GeSe in Pnma (using the GeS cell parameters) was studied in r2SCAN+rVV10, where its bulk modulus equals 52 GPa. When unstrained GeSe (Pnma) is measured, the bulk modulus is 37.9 GPa.